Al$_{3}$PAsSb in P3m1 by PET-OMat-S (machine-learned potential) => G$_{H}$ 34.26 GPa, Young's modulus (Voigt–Reuss–Hill average) 86.80 GPa, elastic constant C$_{11}$ 109.7 GPa, elastic constant C$_{12}$ 36.73 GPa, elastic constant C$_{13}$ 34.85 GPa, elastic constant C$_{33}$ 126.8 GPa
NaInGeS$_{4}$ in I$\bar{4}$ by r2SCAN => hole effective mass (harmonic mean over directions) 0.956 m_e
ordered In$_{0.375}$Al$_{0.625}$P$_{0.125}$As$_{0.875}$ in Pm by SCAN+rVV10 => strong-absorption onset (α = 10 μm⁻¹) 2.499 eV, reflectivity at 589 nm 32.39 %, index of refraction n for 589 nm light 3.630, extinction coefficient κ (λ = 589 nm) 0.197, index of refraction n for 193 nm light 1.349, extinction coefficient κ (λ = 193 nm) 2.585
Sr2CoZnO2Te2 in P3m1 by r2SCAN => atomic volume 23.2 Å^3/atom
ordered Ba$_{0.5}$Sr$_{0.5}$TiO$_{3}$ in Cm by HSEsol => theoretical VBM–CBM gap 3.41 eV; vs observed: Ba0.5Sr0.5TiO3 (alloy, Pm-3m): optical gap 3.96 eV (film)
C$_{2}$H$_{4}$Sb$_{4}$ in P2$_{1}$/c, +2% (010) biaxial strain by r²SCAN+D3(BJ) => atomic volume 18.3 Å^3/atom
ordered Cd$_{0.5}$Mg$_{0.375}$Zn$_{0.125}$S$_{0.25}$Te$_{0.75}$ in Cm by vdW-DF-C09 => hole effective mass (harmonic mean over directions) 0.292 m_e
NiWO4 in P2/c, +1% biaxial strain in the (010) plane by r2SCAN => a-axis length 4.632 angstrom, lattice parameter b 5.611 angstrom, lattice parameter c 4.969 angstrom, ρ 7.883 g/cc, average nearest-neighbour interatomic distance 1.889 angstrom, smallest first-neighbour distance of oxygen 1.814 angstrom; vs observed: NiWO4 (monoclinic wolframite, P2/c): a = 4.599, c = 4.907 Å (diffraction, on the paper's own axes)
VTaMoMn in P4$_{2}$/mmc by PBEsol => DOS within ~0.2 eV of E$_{F}$ 0.665 states/eV per atom
CoNi2 in Cmcm by EAM (force field) => lowest q = 0 optical phonon frequency ν$_{opt}$ (minus sign if imaginary) 183.7 cm^-1
Ba2PdNiSb2 in P-6m2, +2.4% biaxial strain in the (0001) plane by HISS (remark: doubtful: the cells may be in different spin or electronic states, so their differences needn't come from the stated change) => DOS within ~0.2 eV of E$_{F}$ 0.338 states/eV per atom, spin polarization around the Fermi energy -54.08 %, largest local magnetic moment (spin contribution) 0.985 μB, strain energy -4.053 meV/atom, average in-plane stress (σ$_{xx}$ + σ$_{yy}$)/2 (tensile > 0) 1.647 GPa
fcc cobalt, parallel spin configuration by PBEsol => magnetization M 1.60 μB per atom; vs observed: Co (fcc, Fm-3m): saturation moment per atom 1.7 μB (approximate value)